Simulation summary

Crystal & Symmetry & measured & Method & Volume [Å³ per atom] \\
\hline
InBe$_{6}$Zn$_{6}$CuS$_{14}$ & R3, rhombohedral & - & r2SCANh & 17.5 \\
diyttrium carbide electride & - & volume = 22.71 Å³/atom (diffraction) & DFT (r2SCAN) & 23.2 \\
YSiTe$_{3}$ & P$\bar{1}$, triclinic & - & DFT (r2SCAN) & 35.6 \\
GaSrSbO & P6$_{3}$mc, hexagonal & - & r2SCAN+rVV10 & 23.3 \\
LiB38N38 & P-3 & - & r2SCAN+rVV10 & 8.7 \\
MgAs$_{2}$O$_{4}$ & P4$_{2}$/mbc, tetragonal & - & DFT (r2SCAN) & 14.0 \\
lead(II) oxide & P4/ncc, tetragonal & PbO (P4/nmm): volume = 19.68 Å³/atom (77 K, diffraction) & HSE06+D3 & 20.7 \\
AlRuFeTa & F$\bar{4}$3m, cubic & - & DFT (r2SCAN) & 13.6 \\
ZrTl$_{4}$O$_{4}$ & P$\bar{1}$, triclinic & - & DFT (r2SCAN) & 22.0 \\
W$_{6}$ThS$_{8}$ & R$\bar{3}$, rhombohedral & - & DFT (r2SCAN) & 18.4 \\
BeSi$_{4}$Te & P3m1, trigonal & - & r2SCAN+rVV10 & 20.8 \\
MoW$_{2}$Sc & P4/nmm, tetragonal & - & DFT-PBEsol & 17.2 \\
MoB6O12 & R-3 & - & r2SCAN+rVV10 & 10.8 \\
Ru$_{4}$Hf$_{3}$Si & P4/mmm, tetragonal & - & DFT (r2SCAN) & 15.8 \\
UGdLaO$_{6}$ & Imm2, orthorhombic & - & DFT (r2SCAN) & 13.5 \\
ditantalum boride & I4/m, tetragonal & Ta2B (I4/mcm): volume = 13.56 Å³/atom (diffraction) & DFT (r2SCAN) & 13.6 \\
Nb$_{3}$HfC$_{3}$ & Pm$\bar{3}$m, cubic & - & DFT (r2SCAN) & 13.0 \\
ZnPt$_{5}$Ta & P4/mmm, tetragonal & - & DFT (r2SCAN) & 15.9 \\
Y2Hf3N6 & C2/m & - & DFT (r2SCAN) & 13.8 \\
HgCs$_{2}$SiTe$_{4}$ & P2/c, monoclinic & - & r2SCAN+rVV10 & 40.7 \\
LiAsTeO$_{6}$ & P$\bar{3}$1c, trigonal & - & DFT (r2SCAN) & 11.2 \\
Hf4Zr16O37S & P1 & - & DFT (r2SCAN) & 12.4 \\
Nb$_{4}$InTe$_{4}$Se$_{4}$ & R3m, rhombohedral & - & r2SCAN+rVV10 & 26.5 \\
Sr16Ca8NiTi23O72 & P4/mmm & - & DFT (r2SCAN) & 11.7 \\
Au$_{3}$AgPd$_{4}$Ni$_{2}$ & C2/m, monoclinic & - & r2SCAN+rVV10 & 14.9 \\
In$_{2}$SiO$_{5}$ & P$\bar{1}$, triclinic & - & r2SCAN+rVV10 & 12.1 \\
K6Ba6In5AlP12 & P2/c & - & r2SCAN+rVV10 & 29.9 \\
MgPm$_{31}$N$_{31}$S & I4mm, tetragonal & - & DFT (r2SCAN) & 16.7 \\
N$_{8}$H$_{32}$BrO$_{32}$I$_{7}$ & C2, monoclinic & - & HSE06+D3 & 11.1 \\
Ca3PbSe4 & P2/c & - & DFT (r2SCAN) & 27.1 \\
Re$_{2}$Mo$_{3}$Ba$_{3}$Cs$_{2}$O$_{20}$ & I$\bar{4}$2d, tetragonal & - & DFT (r2SCAN) & 18.4 \\
Cd$_{2}$HgF$_{6}$ & Immm, orthorhombic & - & r2SCAN+rVV10 & 13.2 \\